Simulation summary

ZnTiN2 in I-42d, on the lattice of ZnHfN2
functional: WC
computed minimum direct band gap: 2.445 eV

monoclinic Cd$_2$Zn$_2$SeS$_3$ in C2, #5, fixed Mg$_2$Zn$_2$SeS$_3$ cell
functional: DSH
computed minimum direct band gap: 3.045 eV

tetragonal magnesium cadmium zinc oxide (Mg$_2$CdZnO$_4$) in I$\bar{4}$2m, #121, +0.8% (001) biaxial strain
functional: TASK
computed minimum direct band gap: 2.906 eV

triclinic indium aluminum gallium selenide (In$_2$AlGaSe$_4$) in P1, #1, +1.6% (001) biaxial strain
functional: HSE06
computed minimum direct band gap: 1.321 eV

trigonal gallium aluminum nitride (Ga$_5$Al$_3$N$_8$) in P3m1, #156
functional: HSE06
computed minimum direct band gap: 3.808 eV

hexagonal BaCdOSe in P6$_3$mc, #186, +1.5% (0001) biaxial strain
functional: r²SCAN
computed minimum direct band gap: 2.025 eV

monoclinic Ga$_2$AlB$_2$P$_5$ in Cm, #8
functional: r2SCANh+SOC
computed minimum direct band gap: 1.291 eV

SrZrAs2O8 in C2/m, at 4 GPa
functional: HSE06
computed minimum direct band gap: 5.554 eV

orthorhombic GaAl$_3$PAs$_3$ in Amm2, #38, -1.5% (001) biaxial strain
functional: M05-2X
computed minimum direct band gap: 4.100 eV

BiSBr in P21/m
functional: GW (G₀W₀@PBE)
computed minimum direct band gap: 2.824 eV
lab value: BiSBr (Pnma): smallest direct gap = 2.25 eV (nanostructure, optical absorption)

orthorhombic calcium tin oxide (Ca$_2$SnO$_4$) in Pbam, #55, +3% (001) biaxial strain, out-of-plane dimension fixed
functional: r2SCAN+rVV10
computed minimum direct band gap: 3.246 eV
lab value: unstrained Ca2SnO4 (Pbam): band gap = 5.05 eV

tetragonal gallium vanadium oxide (GaVO$_4$) in I$\bar{4}$, #82
functional: HSEsol
computed minimum direct band gap: 5.295 eV

orthorhombic NH$_4$At in Imm2, #44, +2% (001) biaxial strain
functional: r2SCAN+D3(BJ)
computed minimum direct band gap: 3.376 eV

rhombohedral barium scandium oxide (Ba$_3$Sc$_4$O$_9$) in R$\bar{3}$m, #166
functional: SCAN0
computed minimum direct band gap: 6.300 eV

monoclinic Li$_2$PbGeS$_3$Se in Cm, #8, +1% (010) biaxial strain
functional: HISS
computed minimum direct band gap: 3.317 eV

SnCd4Se5 in I-4, +3% biaxial strain in the (001) plane, other dimensions held
functional: HSE06
computed minimum direct band gap: 2.043 eV